{"formula": "trigonal MgGeN2", "sg": "#156", "case": "+3% [0001] uniaxial strain, lateral dimensions fixed", "xc": "r2SCAN meta-GGA", "energy difference ΔE with respect to the unstrained lattice [meV atom⁻¹]": 9.124, "uniaxial stress σ (positive in tension) [GPa]": 8.154}
{"formula": "monoclinic Pt2GeSi", "sg": "#11", "case": "at the lattice parameters of Ni2GeSi", "xc": "MS2", "near-Fermi-level density of states (DOS, window half-width ≈ 0.2 eV) [states/eV per atom]": 0.193}
{"formula": "trigonal Te", "sg": "#152", "case": "-0.8% isotropic strain within the (0001) plane", "xc": "PET-OMat-S+D3(BJ) (machine-learned potential)", "remark": "without LO-TO splitting", "top zone-centre optical mode [cm^-1]": 134, "experiment": "unstrained Te (crystalline tellurium, P3121): highest zone-centre phonon = 142 cm⁻¹ (Raman scattering)"}
{"formula": "orthorhombic NaZnVO4", "sg": "#63", "xc": "DFT (PBE)", "remark": "doubtful", "m_h* (harmonic average over directions) [m0]": 1.984}
{"formula": "PbSbS2Br", "sg": "C2/m", "case": "+2% uniaxial strain along [100]", "xc": "WC", "computed lowest direct band-gap energy E_dir [eV]": 1.280}
{"formula": "tetragonal CsO2", "sg": "#139", "case": "under 6 GPa", "xc": "r2SCAN meta-GGA", "computed bandgap [eV]": 0.0}
{"formula": "orthorhombic tridymite (SiO2)", "sg": "C2221", "case": "+2% uniaxial strain along [001]", "xc": "MACE-MPA-0 (machine-learned potential)", "atomic volume [Å³/atom]": 16, "experiment": "unstrained SiO2 (C2221): volume = 15.08 Å³/atom (diffraction)"}
{"formula": "tetragonal CdHgBr4", "sg": "#115", "case": "-1% isotropic strain within the (001) plane", "xc": "PBE+D3(BJ)", "remark": "without LO-TO splitting", "top zone-centre optical mode [cm^-1]": 192}
{"formula": "orthorhombic BAlNSb", "sg": "#25", "case": "under 3 GPa", "xc": "PET-MAD-S 1.6 (machine-learned potential)", "atomic volume [Å³/atom]": 14}
{"formula": "monoclinic VSnS4", "sg": "#10", "case": "+0.8% uniaxial strain parallel to [001]", "xc": "PBE+D3(BJ)", "near-Fermi-level density of states (DOS, window half-width ≈ 0.2 eV) [states/eV per atom]": 0.454, "spin polarization near the Fermi level [%]": 57.47, "largest on-site spin moment [μB]": 0.794, "energy difference ΔE with respect to the unstrained lattice [meV atom⁻¹]": 0.483, "uniaxial stress σ (positive in tension) [GPa]": 1.020}
{"formula": "Co2Cu", "sg": "I4/mcm", "xc": "DFT-LDA", "remark": "doubtful: it includes the strain energy of another functional's geometry", "heat of formation [eV per atom]": 0.5}
{"formula": "trigonal In2BSb3", "sg": "#164", "xc": "DFT (PBEsol)", "atomic volume [Å³/atom]": 23}